TaVN in P3m1 | LDA | calculated band gap: 0.00 eV
Ba2N in R-3m, at 1 GPa | r²SCAN+rVV10 | volume: 33.2 Å³/atom; vs measured: Ba2N (R-3m) at ambient pressure: volume 35.03 Å³/atom (293 K, diffraction)
bcc W | PBE | volume: 16.1 Å³/atom; vs measured: volume 15.85 Å³/atom (298 K, diffraction)
Ta2WIr in P4/mmm | r2SCAN (remark: doubtful) | mean Fermi velocity: 4.648 10⁵ m/s
Hf2ZrCN2 in P3m1 | r2SCAN | resistivity times mean free path, ρλ (in the basal plane): 9.331 10⁻¹⁶ Ω m² | resistivity times mean free path, ρλ (along c): 12.00 10⁻¹⁶ Ω m² | Poisson's ratio (Hill average): 0.215 | longitudinal speed of sound in a polycrystal: 6.664 km/s | transverse speed of sound in a polycrystal: 4.016 km/s | elastic Debye temperature: 575.8 K
InGaN2 in R-3m, +3% uniaxial strain along [0001], other dimensions held | PBEsol | calculated band gap: 0.32 eV; vs measured: In0.5Ga0.5N (alloy, wurtzite, P63mc): band gap 1.75 eV (film, 295 K, optical absorption)
ordered Hf<sub>0.5</sub>Zr<sub>0.25</sub>Ti<sub>0.25</sub>N in I-4m2 | PBEsol | bulk modulus: 278 GPa
Pt in Fm-3m | r2SCAN | volume: 15.3 Å³/atom; vs measured: volume 15.09 Å³/atom (diffraction)
RuAgCu2 in P3m1 | PBEsol | resistivity times mean free path, ρλ (in the basal plane): 5.762 10⁻¹⁶ Ω m² | resistivity times mean free path, ρλ (along c): 12.39 10⁻¹⁶ Ω m²
B2 RuGa in Pm-3m | MACE-MPA-0 (machine-learned potential) | volume: 14.0 Å³/atom; vs measured: volume 13.64 Å³/atom (diffraction)
CaPt<sub>5</sub> in P6/mmm | PBEsol (remark: without LO-TO splitting) | top optical phonon: 237 cm-1
SrCa<sub>2</sub>NBi in P4/mmm | PBEsol | shear modulus (Hill average): 45.80 GPa | Young's modulus (Hill average): 107.4 GPa | highest zone-centre vibration of the computed cell: 408.7 cm⁻¹ | Poisson's ratio (Hill average): 0.173 | longitudinal speed of sound in a polycrystal: 4.677 km/s | transverse speed of sound in a polycrystal: 2.942 km/s
ordered Mg<sub>0.5</sub>Cd<sub>0.5</sub>Ag in P4/mmm | PBE | volume: 19.0 Å³/atom; vs measured: Mg0.5Cd0.5Ag (Fm-3m): volume 18.29 Å³/atom (diffraction)
InGaO2 in R-3m | PET-OMAD-S (machine-learned potential) | elastic constant C44: 58.04 GPa | Poisson's ratio (Hill average): 0.255 | longitudinal speed of sound in a polycrystal: 5.765 km/s | transverse speed of sound in a polycrystal: 3.305 km/s | elastic Debye temperature: 467.9 K
ZnTe in F-43m | revPBE+D3(BJ) | calculated band gap: 1.43 eV; vs measured: band gap 2.25 eV (sphalerite, at Γ)
L21 ZrCu<sub>2</sub>Al | r2SCAN | volume: 15.0 Å³/atom